V-Mn-Fe compound V8Mn2Fe (space group C2/m, no. 12) by r²SCAN -> largest site-resolved magnetic moment 1.47 μB, saturation magnetic polarisation J_s 0.03 T, abs((N_↑ − N_↓)/(N_↑ + N_↓)) at E_F 4 %
L10 MnGa (space group P4/mmm, no. 123) by r²SCAN -> largest site-resolved magnetic moment 3.44 μB, saturation magnetic polarisation J_s 0.00 T, abs((N_↑ − N_↓)/(N_↑ + N_↓)) at E_F 0.00 %, magnetic energy difference ΔE = E_other − E_FM (lowest-energy other order) -73 meV per magnetic atom [experiment: MnGa (L1_0, P4/mmm): saturation magnetisation 0.78 T]
V8Co (space group I4/mmm) by r²SCAN -> largest site-resolved magnetic moment 1.08 μB, saturation magnetic polarisation J_s 0.05 T, abs((N_↑ − N_↓)/(N_↑ + N_↓)) at E_F 14 %, magnetic energy difference ΔE = E_other − E_FM (lowest-energy other order) 21 meV per magnetic atom
Y6VO12 (yttrium vanadium oxide) (space group R-3, no. 148) by r²SCAN -> largest site-resolved magnetic moment 0.16 μB, saturation magnetic polarisation J_s 0.05 T, abs((N_↑ − N_↓)/(N_↑ + N_↓)) at E_F 100 %, magnetic energy difference ΔE = E_other − E_FM (lowest-energy other order) 13 meV per magnetic atom
tau-manganese aluminum (space group P4/mmm, no. 123) by r²SCAN -> largest site-resolved magnetic moment 3.16 μB, saturation magnetic polarisation J_s 0.00 T, abs((N_↑ − N_↓)/(N_↑ + N_↓)) at E_F 0.00 %, magnetic energy difference ΔE = E_other − E_FM (lowest-energy other order) -48 meV per magnetic atom [experiment: MnAl (phase not stated): saturation magnetisation 0.704 T; MnAl (τ, P4/mmm): ordered moment 1.94 μB (for Mn)]
Hf3Fe2Si3 (hafnium iron silicide) (space group Cmcm, no. 63) by r²SCAN -> largest site-resolved magnetic moment 1.86 μB, saturation magnetic polarisation J_s 0.00 T, abs((N_↑ − N_↓)/(N_↑ + N_↓)) at E_F 0.00 %, magnetic energy difference ΔE = E_other − E_FM (lowest-energy other order) -17 meV per magnetic atom
BaMn2O4 (space group P21/m) by r²SCAN+U -> largest site-resolved magnetic moment 3.34 μB, saturation magnetic polarisation J_s 0.00 T, magnetic energy difference ΔE = E_other − E_FM (lowest-energy other order) -72 meV per magnetic atom
Zr2CoP (space group P21/m) by r²SCAN -> largest site-resolved magnetic moment 0.85 μB, saturation magnetic polarisation J_s 0.00 T, abs((N_↑ − N_↓)/(N_↑ + N_↓)) at E_F 0.00 %, magnetic energy difference ΔE = E_other − E_FM (lowest-energy other order) -13 meV per magnetic atom
SrGd2O4 (strontium gadolinium oxide) (space group Pnma, no. 62) by HSE -> largest site-resolved magnetic moment 6.86 μB, saturation magnetic polarisation J_s 0.00 T, magnetic energy difference ΔE = E_other − E_FM (lowest-energy other order) -2 meV per magnetic atom [experiment: ordered moment 6.8 μB (for Gd, 1.6 K, powder neutron diffraction)]
VFeCoGe (vanadium iron cobalt germanide) (space group F-43m, no. 216) by r²SCAN -> largest site-resolved magnetic moment 1.21 μB, saturation magnetic polarisation J_s 0.50 T, abs((N_↑ − N_↓)/(N_↑ + N_↓)) at E_F 90 %, magnetic energy difference ΔE = E_other − E_FM (lowest-energy other order) 15 meV per magnetic atom [experiment: VFeCoGe (alloy, Im-3m): saturation moment per atom 0.4481 μB (100 K, magnetization isotherm to 3 T)]
Mn-Al compound Mn2Al3 (space group P4_132, no. 213) by r²SCAN -> largest site-resolved magnetic moment 2.67 μB, saturation magnetic polarisation J_s 0.00 T, abs((N_↑ − N_↓)/(N_↑ + N_↓)) at E_F 0.00 %, magnetic energy difference ΔE = E_other − E_FM (lowest-energy other order) -131 meV per magnetic atom
Dy6CoTe2 (dysprosium cobalt telluride) (space group Amm2, no. 38) by r²SCAN (remark: 4f moments left out) -> largest site-resolved magnetic moment 0.99 μB, saturation magnetic polarisation J_s 0.00 T, abs((N_↑ − N_↓)/(N_↑ + N_↓)) at E_F 0.00 %, magnetic energy difference ΔE = E_other − E_FM (lowest-energy other order) -25 meV per magnetic atom
Ba2FeO4 (space group P21/c) by r²SCAN -> largest site-resolved magnetic moment 2.79 μB, saturation magnetic polarisation J_s 0.00 T, magnetic energy difference ΔE = E_other − E_FM (lowest-energy other order) -9 meV per magnetic atom
strontium diazenide (space group I4/mmm, no. 139) by r²SCAN -> largest site-resolved magnetic moment 0.27 μB, saturation magnetic polarisation J_s 0.00 T, abs((N_↑ − N_↓)/(N_↑ + N_↓)) at E_F 0.00 %, magnetic energy difference ΔE = E_other − E_FM (lowest-energy other order) -67 meV per magnetic atom
Cu2Sb-type manganese aluminum germanide (space group P4/nmm, no. 129) by r²SCAN -> largest site-resolved magnetic moment 2.56 μB, saturation magnetic polarisation J_s 0.62 T, abs((N_↑ − N_↓)/(N_↑ + N_↓)) at E_F 46 %, magnetic energy difference ΔE = E_other − E_FM (lowest-energy other order) 24.7 meV per magnetic atom [experiment: ordered moment 1.7 μB (Cu2Sb type, for Mn, M(I) site), saturation magnetisation 0.36 T]
Gd3SbO3 (space group C2/m, no. 12) by r²SCAN -> largest site-resolved magnetic moment 6.86 μB, saturation magnetic polarisation J_s 0.00 T, magnetic energy difference ΔE = E_other − E_FM (lowest-energy other order) -9 meV per magnetic atom
Ag6CrF12 (space group R-3) by r²SCAN (remark: the magnetic order is undecided) -> largest site-resolved magnetic moment 2.16 μB, saturation magnetic polarisation J_s 0.00 T, abs((N_↑ − N_↓)/(N_↑ + N_↓)) at E_F 100 %
CsCl-type ThBi by r²SCAN (remark: the magnetic order is undecided) -> largest site-resolved magnetic moment 0.40 μB, saturation magnetic polarisation J_s 0.15 T, abs((N_↑ − N_↓)/(N_↑ + N_↓)) at E_F 3 %, magnetic energy difference ΔE = E_other − E_FM (lowest-energy other order) 2.4 meV per magnetic atom
Cu2NiTeO6 (space group Ibca, no. 73) by r²SCAN+U+rVV10 -> largest site-resolved magnetic moment 1.69 μB, saturation magnetic polarisation J_s 0.00 T, magnetic energy difference ΔE = E_other − E_FM (lowest-energy other order) -10 meV per magnetic atom
Mn-Al compound Mn4Al3 (space group C2/m, no. 12) by r²SCAN -> largest site-resolved magnetic moment 3.48 μB, saturation magnetic polarisation J_s 0.00 T, abs((N_↑ − N_↓)/(N_↑ + N_↓)) at E_F 0.00 %, magnetic energy difference ΔE = E_other − E_FM (lowest-energy other order) -87 meV per magnetic atom
BiIrO4 (bismuth iridium oxide) (space group C2/c, no. 15) by r²SCAN -> largest site-resolved magnetic moment 0.53 μB, saturation magnetic polarisation J_s 0.00 T, abs((N_↑ − N_↓)/(N_↑ + N_↓)) at E_F 0.00 %, magnetic energy difference ΔE = E_other − E_FM (lowest-energy other order) -10 meV per magnetic atom
BaGdZn2Ge2 (barium gadolinium zinc germanide) (space group P-3m1, no. 164) by r²SCAN -> largest site-resolved magnetic moment 7.20 μB, saturation magnetic polarisation J_s 0.64 T, abs((N_↑ − N_↓)/(N_↑ + N_↓)) at E_F 40 %, magnetic energy difference ΔE = E_other − E_FM (lowest-energy other order) 13 meV per magnetic atom
GdMo2SbO9 (space group C2/c, no. 15) by r²SCAN+U (remark: the magnetic order is undecided) -> largest site-resolved magnetic moment 6.89 μB, saturation magnetic polarisation J_s 0.39 T, magnetic energy difference ΔE = E_other − E_FM (lowest-energy other order) 0.0 meV per magnetic atom
LiFeF3 (lithium iron fluoride) (space group Cmc2_1, no. 36) by r²SCAN -> largest site-resolved magnetic moment 3.38 μB, saturation magnetic polarisation J_s 0.00 T, magnetic energy difference ΔE = E_other − E_FM (lowest-energy other order) -18 meV per magnetic atom